Formula  Symmetry  System  experiment  Functional  Remark  Result
MnCoGe  P6$_3$/mmc  +2% isotropic strain within the (0001) plane  unstrained MnCoGe (P63/mmc): a = 4.067, c = 5.284 Å (neutron diffraction)  GGA-PBEsol  -  cell length a 4.103 Å; c-axis lattice parameter 4.976 Å; crystallographic density D$_x$ 8.538 g cm⁻³; mean nearest-neighbor separation 2.409 Å; shortest center-to-vertex distance in the Co coordination polyhedron 2.369 Å; longest Co–neighbour distance in the first coordination sphere 2.676 Å
rutile (TiO$_2$)  -  -  highest zone-centre phonon 826 cm⁻¹ (rutile, B2g, highest Raman-active mode)  MACE-MPA-0 (machine-learned potential)  without LO-TO splitting  highest optical phonon frequency at Γ 761 1/cm
SnSSe  Imm2  keeping the MoSSe lattice  SnSSe (alloy, P-3m1): band gap 1.59 eV (nanostructure, diffuse reflectance)  PBE+D3(BJ)  -  calculated band gap 0.00 eV
HfZrTiN$_3$  P3m1  -0.8% isotropic strain within the (0001) plane  -  r²SCAN  -  calculated band gap 0.00 eV
Ir  -  -  shear modulus 209 GPa (fcc), Young's modulus 528 GPa, C11 600 GPa (single crystal, 294 K), C12 242 GPa (single crystal, 300 K)  vdW-DF2  -  D(E) averaged from about 0.2 eV below to about 0.2 eV above E$_F$ 1.135 states/eV per atom; mean Fermi velocity ⟨v$_F$⟩ 6.731 10⁵ m/s; Hill-averaged shear modulus G$_H$ 146.2 GPa; isotropic Young's modulus in the Voigt–Reuss–Hill (VRH) scheme 365.6 GPa; elastic stiffness c11 390.8 GPa; elastic stiffness c12 170.3 GPa
CsMnI$_3$  P6$_3$/mmc  sheared by +3.6% between the [1-100] and [0001] axes  unstrained CsMnI3 (P63/mmc): ordered moment 3.7 μB (for Mn, at a low temperature, by neutron scattering)  GGA-PBE  -  highest spin moment of any atom 4.224 Bohr magnetons; strain energy 0.154 meV/atom; shearing stress 0.034 GPa
Fe$_6$CoNi$_5$  P4/mmm  +1% isotropic strain within the (001) plane  -  MACE-MPA-0 (machine-learned potential)  -  atomic volume 11.5 Å³/atom
Ga$_7$AlP$_3$As$_5$  Cm  [001] axis strained uniaxially by +1.5%  -  PET-OMAD-S (machine-learned potential)  -  atomic volume 21.9 Å³/atom
FeB-type ZrSi  -  -2.4% isotropic strain within the (001) plane  unstrained ZrSi (Pnma): volume 17.41 Å³/atom (diffraction)  PET-MAD-S 1.6 (machine-learned potential)  -  atomic volume 17.0 Å³/atom
NbTa3O8  P4/mmm  -  -  MACE-MPA-0 (machine-learned potential)  without LO-TO splitting  highest optical phonon frequency at Γ 577 1/cm
Sr2ZrHfS6  P-3m1  at 4.5 GPa  -  PET-OMat-S (machine-learned potential)  -  atomic volume 22.6 Å³/atom
Mo2Co  Fm-3m  at 5 GPa  -  GGA-PBE  -  atomic volume 15.4 Å³/atom
MnGeO$_4$  Cmmm  -  -  PET-OMat-S (machine-learned potential)  -  Hill-averaged shear modulus G$_H$ 65.36 GPa; isotropic Young's modulus in the Voigt–Reuss–Hill (VRH) scheme 176.9 GPa
B1 GeC  -  -  -  GFN1-xTB (tight binding)  -  D(E) averaged from about 0.2 eV below to about 0.2 eV above E$_F$ 0.468 states/eV per atom; mean Fermi velocity ⟨v$_F$⟩ 5.406 10⁵ m/s; total energy with respect to the P63/mmc structure 812.9 meV/atom
La$_2$ScIn$_9$  P-3m1  +1% isotropic strain within the (0001) plane  -  GGA-PBEsol  doubtful  strain energy 1.706 meV/atom
ordered Ge$_{0.3125}$Si$_{0.6875}$  Pm  -  -  r²SCAN  -  cell length a 6.712 Å; lattice parameter b 3.879 Å; c-axis lattice parameter 12.82 Å; crystallographic density D$_x$ 3.344 g cm⁻³; mean nearest-neighbor separation 2.367 Å; angle between the a and c axes of the conventional cell 90.01 deg
Ag$_2$Cu$_3$AuSn$_2$  Pm  +0.5% isotropic strain within the (001) plane  -  LDA  -  longest Cu–neighbour distance in the first coordination sphere 2.983 Å; strain along the (001) plane normal -0.634 %
ordered Si$_{2.5}$Ge$_{0.5}$N$_4$  Pm  -  -  HSE06@PBE  -  calculated band gap 5.60 eV
CuIn$_2$SnO$_6$  P-6m2  -  -  MACE-MPA-0 (machine-learned potential)  -  atomic volume 12.9 Å³/atom
TiSi2O6  C2  -  -  GGA-PBE  -  ε(0) 5.5
ordered Ga$_{0.75}$In$_{0.25}$Sb  P3m1  -  -  PET-MAD-S 1.6+D3(BJ) (machine-learned potential)  -  E$_f$ -0.19 eV atom⁻¹
NbAl$_2$  I4/mmm  6 GPa  -  GGA-PBEsol  -  volume strain ε$_V$ -4.145 %
NiZnTe2  R3m  -  -  MACE-MPA-0 (machine-learned potential)  -  B$_0$ 53 GPa
TiTa2W3  P2/m  +2.4% biaxial strain in the (100) plane, other dimensions held  -  GGA-PBE  -  D(E) averaged from about 0.2 eV below to about 0.2 eV above E$_F$ 1.058 states/eV per atom; strain energy 28.81 meV/atom; avg. in-plane stress (+ = tension) 11.04 GPa